1. trigonal Ag2Y3Zn (space group P-3m1, #164): LDA volume 21.5 Å³ per atom
2. monoclinic Ge4Nb4PdPt3 (space group Pm, #6): PET-OMat-S (machine-learned potential) volume 16.3 Å³ per atom
3. UIr3 (space group Pm-3m): LDA+SOC volume 15.8 Å³ per atom [lab value: volume = 16.45 Å³/atom (diffraction)]
4. La3Al5SnO14 (space group P321): PBEsol volume 12.6 Å³ per atom
5. trigonal In3Rh2 (space group P-3m1, #164): PET-OMAD-S (machine-learned potential) volume 18.9 Å³ per atom
6. SrIr2In2 (space group P4/nmm): r2SCAN volume 22.6 Å³ per atom
7. V6IrAu (space group Pm-3): r2SCAN+SOC volume 13.8 Å³ per atom
8. monoclinic Cu2HfS4Tl2 (space group C2/m, #12): PBEsol volume 20.1 Å³ per atom
9. monoclinic Co2Ir3W (space group C2/m, #12): SevenNet-l3i5 (machine-learned potential) volume 13.6 Å³ per atom
10. trigonal Au3InSb (space group P3m1, #156): r2SCAN volume 22.4 Å³ per atom
11. rhombohedral AgAu2In6Ni3Pd3 (space group R3, #146): r2SCAN volume 18.0 Å³ per atom
12. Sr6Co2C6P5N (space group Pm): r2SCAN volume 21.8 Å³ per atom